{"compound": "cubic Laves phase Mn2Zr", "method": "RPBE", "magnetic moment [μB/atom]": 0.54}
{"compound": "Cr5Te8", "space_group": "P-3m1", "system": "at 2 GPa", "method": "PBE", "magnetic moment [μB/atom]": 1.09, "observed": "CrTe1.6 (alloy, C2/m) at ambient pressure: saturation moment per atom 0.9231 μB (saturation magnetization)"}
{"compound": "Fe2ZrC", "space_group": "Fm-3m", "system": "on the lattice of TiFe2C", "method": "PBE", "magnetic moment [μB/atom]": 0.00}
{"compound": "ReWS4", "space_group": "P-6m2", "method": "rev-vdW-DF2", "magnetic moment [μB/atom]": 0.08}
{"compound": "VNbS4", "system": "sheet, +2% biaxial strain in its plane", "method": "LDA", "magnetic moment [μB/atom]": 0.00}
{"compound": "TbAs", "space_group": "Fm-3m", "method": "PBEsol", "magnetic moment [μB/atom]": 2.99}
{"compound": "Mn2CaSi4O12", "space_group": "C2", "method": "r²SCAN", "magnetic moment [μB/atom]": 0.42}
{"compound": "VS2", "system": "two-dimensional (2D) nanosheet", "method": "PBE", "magnetic moment [μB/atom]": 0.33}
{"compound": "TiMoCu", "space_group": "F-43m", "system": "on the lattice of TiMoAl", "method": "LAK", "magnetic moment [μB/atom]": 1.01}
{"compound": "NbCoAl2", "space_group": "P4/mmm", "system": "spins ferromagnetic", "method": "PBEsol", "magnetic moment [μB/atom]": 0.11}
{"compound": "Ag2Mn6LiF18", "space_group": "P321", "method": "r²SCAN", "magnetic moment [μB/atom]": 1.00}
{"compound": "Heusler Co2MnSi", "space_group": "Fm-3m", "system": "+2.25% shear strain between [110] and [001]", "method": "WC", "magnetic moment [μB/atom]": 1.25, "observed": "unstrained Co2MnSi (L2_1 Heusler, Fm-3m): saturation moment per atom 1.23 μB"}
{"compound": "Pd3Co3FeMn", "space_group": "Pmmm", "method": "PW91", "magnetic moment [μB/atom]": 1.41}
{"compound": "Ni5CoFe6", "space_group": "P4/mmm", "method": "PBE", "magnetic moment [μB/atom]": 1.68}
{"compound": "MnBaAsCl", "space_group": "Cm", "system": "+3.6% biaxial strain in the (001) plane, other dimensions held", "method": "rev-vdW-DF2", "magnetic moment [μB/atom]": 0.00}
{"compound": "ZnMnNa2Sb2", "space_group": "P-4m2", "system": "+3% biaxial strain in the (001) plane", "method": "PBE", "magnetic moment [μB/atom]": 0.00}